According to r²SCAN+D3(BJ), Sb<sub>2</sub>SSe<sub>2</sub> [R3m] has an a of 3.979 angstrom and a unit-cell parameter c of 28.57 angstrom.

According to r2SCAN, a substitutional Cd impurity at the Ga site (Cd<sub>Ga</sub>) in Zr<sub>2</sub>GaC [R-3m] (dopant: Cd, 25%) has a DOS near E<sub>F</sub> (about ±0.4 eV) of 0.389 states/eV per atom.

At the HSE06 level, the neutral Si vacancy (V<sub>Si</sub>) (site 2 of 2) in ordered Sn<sub>0.2</sub>Ge<sub>0.6</sub>Si<sub>0.2</sub> [Cm] (simulation box of 30 atoms) shows a DOS near E<sub>F</sub> (about ±0.4 eV) of 0.174 states/eV per atom.

According to BEEF-vdW, the (10-10) surface of SrLa2Cu6 [P6/mmm] (12.8 Å film) has a work function φ of 3.48 eV.

At the HSEsol level, cesium plutonyl chloride (Cs<sub>2</sub>PuO<sub>2</sub>Cl<sub>4</sub>) [C2/m] shows a net spin moment of 0.22 μ_B/atom.

At the PBEsol level, Fe<sub>3</sub>Ga [Cmcm] shows a DOS near E<sub>F</sub> (about ±0.4 eV) of 0.832 states/eV per atom, a degree of spin polarisation around E<sub>F</sub> of -4.27 % and a maximum spin magnetic moment on a single atom of 2.152 Bohr magnetons. Measurements on Fe3Ga (Fm-3m) find an ordered moment of 1.7 μB (for Fe).

According to HSE03, Pt<sub>4</sub>GaSn [P4/mmm] has a DOS near E<sub>F</sub> (about ±0.4 eV) of 0.294 states/eV per atom.

At the r2SCAN level, ordered Sn<sub>1.25</sub>Ge<sub>0.25</sub>Si<sub>1.5</sub>N<sub>4</sub> [P1] shows an average electronic part of the relative permittivity of 4.789 and a polarization-averaged long-wavelength refractive index of 2.188.

At the r2SCAN level, a (100)-oriented CsCuCoS<sub>2</sub> surface [I-4m2] (film 5.7 angstroms in thickness) shows a DOS near E<sub>F</sub> (about ±0.2 eV) of 0.364 states/eV per atom and a maximum spin magnetic moment on a single atom of 2.277 Bohr magnetons.

According to r2SCAN, SrPt4Sb4P2 [Cc] has a density ρ of 9.720 g/cm3, an average nearest-neighbor distance of 2.522 angstrom, an a of 9.086 angstrom, a lattice parameter b of 8.510 angstrom, a unit-cell parameter c of 12.53 angstrom and a conventional unit-cell parameter β of 91.53 deg.

At the r²SCAN+D3(BJ) level, a 2D form of V<sub>3</sub>S<sub>2</sub> [I4/mmm] (1 ML) (remark: doubtful) shows a DOS near E<sub>F</sub> (about ±0.2 eV) of 0.554 states/eV per atom.

According to PET-OMAD-S (machine-learned potential), the (10-10) surface of Y2SnC [P63/mmc] (6.2 Å film) has a surface energy σ of 1.09 J/m^2.

According to BEEF-vdW, a substitutional Hg impurity at the Al site (Hg<sub>Al</sub>) (site 1 of 2) in TiNbAl<sub>2</sub> [I-4m2] (substituted fraction x = 1/18) has a DOS near E<sub>F</sub> (about ±0.4 eV) of 0.672 states/eV per atom.

According to PBEsol, a (010) surface slab of Pd<sub>6</sub>AuZn<sub>2</sub> (approximately 11 Å in thickness, {001}-oriented in the parent tetragonal frame, platinum in place of the outermost palladium) has an average nearest-neighbor distance of 2.656 angstrom, a geometric thickness (center to center of the outermost atoms) of 9.154 angstrom and a nearest-neighbor distance between a substituted site and the rest of the film of 2.626 angstrom.

According to r2SCAN, ordered InP<sub>0.875</sub>As<sub>0.125</sub> [Pmmm] has an a of 3.893 angstrom, a lattice parameter b of 7.772 angstrom and a unit-cell parameter c of 11.12 angstrom.

According to PBEsol, a (100)-oriented BaVAs<sub>2</sub>O<sub>8</sub> surface [C2/m] (film 12.3 angstroms in thickness) has a work function φ of 6.46 eV.

At the PBEsol level, CaMg2Cu2 [Cmc21] shows a volume of 20.2 Å3/atom.

At the HSE06 level, a (11-20)-oriented SrNiAl<sub>2</sub> surface [R3m] (film 10.5 angstroms in thickness) shows a work function φ of 3.45 eV.

At the PBEsol level, a (001)-oriented Ti<sub>2</sub>Ta<sub>2</sub>Nb<sub>2</sub>C<sub>3</sub> surface [C2/m] (film 21.7 angstroms in thickness) shows a DOS near E<sub>F</sub> (about ±0.2 eV) of 0.602 states/eV per atom.

According to vdW-DF, B3PN2 [Cmcm] (remark: doubtful: it includes the strain energy of another functional's geometry) has an alloy formation enthalpy from the P63/mmc parent compounds BN and BP of 249.1 meV atom⁻¹.

According to r2SCAN, the neutral Ge vacancy (V<sub>Ge</sub>) (site 3 of 3) in ordered Si<sub>0.5</sub>Ge<sub>0.5</sub> [C2] (Ge-rich limit, 30-atom supercell) has an energy of formation of 3.59 eV.

At the PBEsol+SOC level, a (100)-oriented Rh<sub>4</sub>Ni<sub>3</sub>Ge surface [I4/mmm] (film 3.8 angstroms in thickness) shows a surface energy σ of 2.27 J/m^2.

At the PBEsol level, Ge5As [C2/m] shows an average bond length from Ge to its 6 closest atoms of 2.677 angstrom and an average bond length from As to its 6 closest atoms of 2.663 angstrom.

According to HSE03, a (110)-oriented Ti<sub>3</sub>CuZn<sub>2</sub> surface [P4/mmm] (film 5.9 angstroms in thickness) has a calculated bandgap of 0.00 eV.

According to PBEsol, the neutral Y vacancy (V<sub>Y</sub>) (next to 5 Se and 1 Si) in Y<sub>5</sub>SiSe<sub>4</sub> [I4/m] (simulation box of 30 atoms) has a DOS near E<sub>F</sub> (about ±0.4 eV) of 0.316 states/eV per atom.

According to r2SCAN, a (110)-oriented ordered Mg<sub>0.8</sub>Zn<sub>0.2</sub>Cu surface [P4/mmm] (film 6.5 angstroms in thickness) has a surface energy σ of 1.12 J/m^2.

According to HSEsol, KInS [Cmcm] has a calculated HOMO-LUMO energy gap ΔE<sub>HL</sub> of 0.172 eV.

According to PBEsol, a (010)-oriented Co<sub>6</sub>Ga<sub>5</sub>Ge surface [Cmmm] (film 18.1 angstroms in thickness) has a work function φ of 4.89 eV.

At the HSE06 level, the neutral Ge vacancy (V<sub>Ge</sub>) (5-fold site) in La<sub>2</sub>Au<sub>4</sub>AgGe<sub>3</sub> [P-4m2] (simulation box of 30 atoms) shows a DOS near E<sub>F</sub> (about ±0.4 eV) of 0.359 states/eV per atom.

At the HSE06 level, Ta substituting for Sc in Sc2TiRh5B2 [P4/mbm] (1 in 8) shows a DOS near E<sub>F</sub> (about ±0.4 eV) of 0.248 states/eV per atom.

At the r2SCAN level, the (11-20) surface of CdZn2STe2 [P3m1] (6.4 Å film) shows an E<sub>vac</sub> − E<sub>VBM</sub> of 5.67 eV.

According to optB88-vdW, the neutral Ba vacancy (V<sub>Ba</sub>) in Ba<sub>3</sub>ZnO<sub>4</sub> [R-3c] (simulation box of 32 atoms) has a total magnetic moment per cell of 2 Bohr magnetons and a maximum spin magnetic moment on a single atom of 0.369 Bohr magnetons.